DFT results

| Formula | Symmetry | Case | Method | Remark | Result | experimental value |
|---|---|---|---|---|---|---|
| Ba2PCl | R-3m, #166 | biaxially strained by +3% in the (10-10) plane | DFT-PBEsol | doubtful | mean electronic dielectric constant ε_∞ 5.666; isotropically averaged refractive index n(λ → ∞) 2.380 | - |
| CdCl2 | R-3m | +2% biaxial strain in the (0001) plane | DFT (LDA) | - | mean electronic dielectric constant ε_∞ 3.656; isotropically averaged refractive index n(λ → ∞) 1.912; optical birefringence (extraordinary minus ordinary) -0.192 | unstrained CdCl2 (R-3m): refractive index 1.85 (at 589 nm, middle principal value) |
| YAuO2 | P63/mmc | -1.5% biaxial strain in the (0001) plane | DFT (LDA) | - | mean electronic dielectric constant ε_∞ 5.664; isotropically averaged refractive index n(λ → ∞) 2.380; optical birefringence (extraordinary minus ordinary) -0.100 | - |
| zinc-blende CdS | F-43m | +1% biaxial strain in the (001) plane | DFT-PBE | doubtful | mean electronic dielectric constant ε_∞ 6.262; isotropically averaged refractive index n(λ → ∞) 2.502 | unstrained CdS (hawleyite, F-43m): refractive index 2.5 (at 589 nm); unstrained CdS (zincblende, F-43m): electronic permittivity 5.27 |
| GeSi3O8 | C2/m, #12 | biaxially strained by +2% in the (100) plane | DFT-PBE | - | mean electronic dielectric constant ε_∞ 3.745; isotropically averaged refractive index n(λ → ∞) 1.935 | - |
| BiOBr | Pnma, #62 | ε_biax = +2.25% in the (001) plane, all other strains zero | r2SCAN+D4 | - | mean electronic dielectric constant ε_∞ 5.531; isotropically averaged refractive index n(λ → ∞) 2.352 | BiOBr (layered BiOBr, P4/nmm): refractive index 2.2 (nanostructure, at 1550 nm, in the basal plane, spectral ellipsometry) |
| alpha-LiAlO2 | R-3m | - | PBE+D3(BJ) | - | mean electronic dielectric constant ε_∞ 3.103; isotropically averaged refractive index n(λ → ∞) 1.762; optical birefringence (extraordinary minus ordinary) -0.057 | LiAlO2 (phase not stated): refractive index 1.6223 (at 589 nm, middle principal value) |
| MoSSe | P-6m2, #187 | ε_biax = -2.4% in the (0001) plane, all other strains zero | PBE+D3(BJ) | doubtful | mean electronic dielectric constant ε_∞ 14.07 | - |
| cubic AlSb | - | biaxially strained by +3% in the (001) plane | DFT (LDA) | doubtful | mean electronic dielectric constant ε_∞ 12.39 | unstrained AlSb (cubic, F-43m): electronic permittivity 10.2 |
| Sr3V2O8 | R-3m | -1.2% uniaxial strain along [0001] | DFT (LDA) | - | mean electronic dielectric constant ε_∞ 3.923; isotropically averaged refractive index n(λ → ∞) 1.981; optical birefringence (extraordinary minus ordinary) 0.012 | - |
| Sc3Ga2N5 | Immm | on the lattice of Sc3In2N5 | DFT-PBEsol | doubtful | mean electronic dielectric constant ε_∞ 10.24 | - |
| MgCd2Te3 | I-4m2, #119 | - | DFT-PBEsol | doubtful | mean electronic dielectric constant ε_∞ 7.660 | - |
| InYO3 | P3m1 | on the lattice of LaYO3 | DFT-PBEsol | doubtful | mean electronic dielectric constant ε_∞ 5.829; isotropically averaged refractive index n(λ → ∞) 2.414 | - |
| SnSSe | P-3m1, #164 | - | PBE+D3(BJ) | doubtful | mean electronic dielectric constant ε_∞ 10.31 | - |
| AlScN2 | P4/mmm, #123 | ε_biax = +2% in the (110) plane, all other strains zero | DFT-PBE | doubtful | mean electronic dielectric constant ε_∞ 9.246 | - |
| rutile (TiO2) | - | +1.5% [100]/[001] shear strain | DFT-PBEsol | - | mean electronic dielectric constant ε_∞ 7.963; isotropically averaged refractive index n(λ → ∞) 2.822 | unstrained TiO2 (rutile, P42/mnm): electronic permittivity 7.33 (low temperature), refractive index 2.8 (powder, filler pigment) |
| GaP | R-3m | - | DFT-PBEsol | doubtful | mean electronic dielectric constant ε_∞ 12.64; isotropically averaged refractive index n(λ → ∞) 3.556 | GaP (F-43m): electronic permittivity 9.036 (300 K), refractive index 3.3 (300 K) |
| defect chalcopyrite CdGa2Te4 | I-4 | - | DFT-PBEsol | doubtful | mean electronic dielectric constant ε_∞ 10.61; isotropically averaged refractive index n(λ → ∞) 3.257 | refractive index 3 (spectroscopic ellipsometry) |
| β-Si3N4 | P63/m | started as P63/m | revPBE+D3(BJ) | - | mean electronic dielectric constant ε_∞ 4.230 | electronic permittivity 4 |
| Al2SeS | P-6m2, #187 | - | DFT (LDA) | - | mean electronic dielectric constant ε_∞ 6.560; isotropically averaged refractive index n(λ → ∞) 2.561; optical birefringence (extraordinary minus ordinary) -0.318 | - |
| AlInN2 | P3m1, #156 | biaxially strained by +0.75% in the (0001) plane | DFT (LDA) | doubtful | mean electronic dielectric constant ε_∞ 6.077 | - |
| ZrHfMg2O6 | P4/mmm, #123 | - | DFT-PBEsol | doubtful | mean electronic dielectric constant ε_∞ 5.109; isotropically averaged refractive index n(λ → ∞) 2.260 | - |
| cubic BaTiO3 | Pm-3m | - | DFT-PBE | - | mean electronic dielectric constant ε_∞ 6.783; isotropically averaged refractive index n(λ → ∞) 2.604; optical birefringence (extraordinary minus ordinary) 0.000 | refractive index 2.4 (cubic perovskite, single crystal, paraelectric phase); BaTiO3 (P4mm): electronic permittivity 5.8 (square of refractive index); BaTiO3 (tetragonal, P4mm): size of the birefringence 0.072 (single crystal, at 546.1 nm) |
| Al3GaP2As2 | P3m1, #156 | - | DFT (LDA) | doubtful | mean electronic dielectric constant ε_∞ 9.869; isotropically averaged refractive index n(λ → ∞) 3.142 | - |
| Cs2BiSbTe4 | C2/m | - | DFT-PBEsol | doubtful | mean electronic dielectric constant ε_∞ 12.16; isotropically averaged refractive index n(λ → ∞) 3.488 | - |
| AlGa2InP4 | Amm2, #38 | biaxially strained by -3% in the (100) plane | DFT-PBEsol | doubtful | mean electronic dielectric constant ε_∞ 10.15; isotropically averaged refractive index n(λ → ∞) 3.186 | - |
| Hf3Sn3N8 | R3 | - | DFT-PBEsol | doubtful | mean electronic dielectric constant ε_∞ 6.695; isotropically averaged refractive index n(λ → ∞) 2.587 | - |
| FeCaBaH6 | F-43m, #216 | - | DFT-PBEsol | doubtful | mean electronic dielectric constant ε_∞ 5.072 | - |
| ZrHfO4 | P-4m2, #115 | biaxially strained by +2.4% in the (001) plane | DFT-PBEsol | - | mean electronic dielectric constant ε_∞ 5.404 | - |
| Li3N | P6/mmm | -0.5% biaxial strain in the (0001) plane | DFT-PBEsol | doubtful | mean electronic dielectric constant ε_∞ 5.981; isotropically averaged refractive index n(λ → ∞) 2.446 | unstrained Li3N (P6/mmm): refractive index 2.12 (at 589 nm, only one index listed) |
| MgNaSb | P4/nmm, #129 | biaxially strained by -2.4% in the (001) plane | DFT-PBE | doubtful | mean electronic dielectric constant ε_∞ 9.496; isotropically averaged refractive index n(λ → ∞) 3.082 | - |
| MgCaAsBr | Pmm2, #25 | - | DFT-PBEsol | doubtful: differences from other cells or methods may come from unequal k-meshes, smearings or other settings | mean electronic dielectric constant ε_∞ 5.456; isotropically averaged refractive index n(λ → ∞) 2.336 | - |